NaLiAl2S4 [C2221] | GGA-PBE | me* 0.36 m_0
Pb3TiZr2O9 (lead titanium zirconium oxide) [Cmmm], at p = 12 GPa | r2SCAN+rVV10 | me* 0.85 m_0
Y3V3Tl2C2 (yttrium vanadium thallium carbide) [P-4m2] | PET-OMat-S (machine-learned potential) | average volume per atom 19 Å^3/atom
BaPbTi2O6 (barium lead titanium oxide) [P4/mmm] | r2SCAN meta-GGA | average volume per atom 12 Å^3/atom
SrPbCuO3 (strontium lead copper oxide) [Imm2], at p = 5 GPa | PBE+D3 | average volume per atom 15 Å^3/atom
alpha-PbCsI3 | GGA-PBE (remark: doubtful: it includes the strain energy of another functional's geometry) | enthalpy of formation -1.1 eV/atom [expt.: PbCsI3 (Pnma): formation enthalpy -538.9 kJ/mol (solution calorimetry in DMSO)]
CdSnSe2 (cadmium tin selenide) [P4/nmm] | DFT-LDA | average volume per atom 25 Å^3/atom
SbTaCl8 [P2] | revPBE | directional harmonic mean hole mass ⟨1/mh*⟩⁻¹ 1.853 m_0
ordered MgS0.5Se0.5 [P3m1], at p = 2 GPa | GW (G₀W₀@LDA) | calculated minimum vertical band gap 4.087 eV
ordered SrHf0.5Zr0.5O3 [Pmna] | SevenNet-l3i5 (machine-learned potential) | average volume per atom 14 Å^3/atom
stishovite (SiO2) [P42/mnm] | GGA-PBE | me* 0.44 m_0 [expt.: SiO2 (amorphous): electron mass 0.5 m_e (film, tunnelling effective mass, thermally grown thin oxide, Fowler-Nordheim tunnelling)]
CdZnNb2S7 (cadmium zinc niobium sulfide) [C2], biaxially strained by -0.75% in the (001) plane | GGA-PBEsol | distance from sulfur to the furthest atom in its first coordination sphere 2.588 Å | (001) out-of-plane strain 0.831 %
ordered ThSbSe0.5S0.5 [P21/m], at p = 3 GPa | PET-OMat-S (machine-learned potential) | average volume per atom 25 Å^3/atom
ordered Ge0.375Si0.625 [Amm2] | GFN1-xTB (tight binding) | min. optical phonon freq. at Γ (imag. as negative) 66.07 cm⁻¹
CoSb (cobalt antimonide) [P63/mmc], keeping the CoAs lattice | LAK | calculated E_gap 0.0 eV
BaSb2 (barium antimonide) [P21/m] | GGA-PBEsol | average volume per atom 34 Å^3/atom
AgLi7O4 (silver lithium oxide) [Cm] | SevenNet-0 (machine-learned potential) | enthalpy of formation -1.5 eV/atom
ordered Al0.5Ga0.5P [P-4m2] | DFT-LDA | min. optical phonon freq. at Γ (imag. as negative) 117.5 cm⁻¹
alpha-cristobalite-like CO2 [P41212], biaxially strained by -3.6% in the (001) plane | r2SCAN meta-GGA | directional harmonic mean hole mass ⟨1/mh*⟩⁻¹ 1.410 m_0 | strain-induced change in total energy 25.18 meV atom⁻¹ | mean in-plane stress σ∥ (positive = tensile) -14.48 GPa
BaSrTi2O6 [P4/mmm] | optB88-vdW (remark: doubtful: the cells may differ in a second way, such as a distortion that only some of them made, so their differences needn't come from the stated change) | average volume per atom 13 Å^3/atom
ordered Sn0.5Si0.5TiO4 [Cmm2] | SevenNet-0+D3(BJ) (machine-learned potential) | average volume per atom 10 Å^3/atom
rhombohedral NbLiO3 [R3c], ε_[0001] = -1.2%, uniaxial | PET-MAD-S 1.6+D3(BJ) (machine-learned potential) | strain-induced change in total energy 0.912 meV atom⁻¹ | uniaxial tensile stress (negative in compression) -2.361 GPa
Co-Cu-Al compound CoCuAl2 [Cmme], biaxially strained by -1.5% in the (001) plane | PET-OMAD-S (machine-learned potential) | strain-induced change in total energy 6.423 meV atom⁻¹ | mean in-plane stress σ∥ (positive = tensile) -5.739 GPa
Ga3In3PAs5 [Pmm2], ε_[001] = +0.75%, uniaxial | r2SCAN meta-GGA | average volume per atom 25 Å^3/atom